DFT results

SnPbSSe [P3m1] ((1+1) SL) was studied in HSE06 hybrid DFT (remark: doubtful: so small a gap may close between the k-points), where its theoretical energy gap equals 0.08 eV. Within SevenNet-0 (machine-learned potential), Li2NbBiO6 [R32] ((2+2) SL) is found to have a mean atomic volume of 11.8 Å³/atom. Within MACE-MPA-0 (machine-learned potential), gadolinium scandium oxide (GdScO3) [P-3m1] ((4+4) SL) is found to have an E_form of -3.53 eV/atom. Within DFT (PBE), zinc-blende SiGe [F-43m] (1 + 1 superlattice) is found to have a mean atomic volume of 22.1 Å³/atom. Within DFT-LDA, an atomically thin sheet of Bi2Se2Te (two monolayers in the same orientation, selenium above selenium) is found to have a theoretical minimum direct band gap of 1.044 eV. Within DFT (PBEsol), Pd2NiPtGe4 [Pm] ((2+2) SL) is found to have a D_calc of 10.30 g/cc, a mean nearest-neighbour distance of 2.438 Å, an a-axis length of 6.086 Å, a length of lattice vector b of 3.575 Å, a lattice parameter c of 11.22 Å and an angle β between the conventional lattice vectors a and c of 90.06 °. Within HSE06 hybrid DFT, an atomically thin sheet of GeBrI (bilayer, 180° twist, I on top of I) (remark: doubtful) is found to have a CBM depth below vacuum of 4.23 eV. Experimentally, GeO2 (P42/mnm) has a volume of 9.21 Å³/atom (diffraction). Within r2SCAN meta-GGA, ideal β-cristobalite GeO2 [Fd-3m] is found to have a mean atomic volume of 20.8 Å³/atom. A sheet of InSbSe2Te was studied in HSE06 hybrid DFT, where its theoretical energy gap equals 1.09 eV. Within PBE+D3(BJ), an atomically thin sheet of Ge2P2Te is found to have an E_form of 0.19 eV/atom. In experiments on Y2O3 (Ia-3), the volume is 14.89 Å³/atom (diffraction). Within PET-OMat-S+D3(BJ) (machine-learned potential), hexagonal yttrium sesquioxide [P-3m1] is found to have a mean atomic volume of 13.5 Å³/atom. FeHgSb2 [P-3m1] was studied in DFT (PBEsol), where its magnetic moment equals 0.33 μ_B/atom. Experimentally, AgAlS2 (I-42d) has a band gap of 3.13 eV (chalcopyrite). chalcopyrite AgAlS2 [I-42d] was studied in B3PW91, where its theoretical energy gap equals 3.25 eV. Fe2Co2PdPtNi2 [Pmmm] (1 + 1 superlattice) was studied in PW91, where its magnetic moment equals 1.38 μ_B/atom. Within r2SCAN meta-GGA, MnFeC2O6 [R-3] ((1+1) SL) (remark: not the ground state) is found to have a theoretical energy gap of 0.00 eV. IrPtCo2Si4 [Pm] ((2+2) SL) was studied in MACE-MPA-0 (machine-learned potential), where its E_form equals -0.62 eV/atom.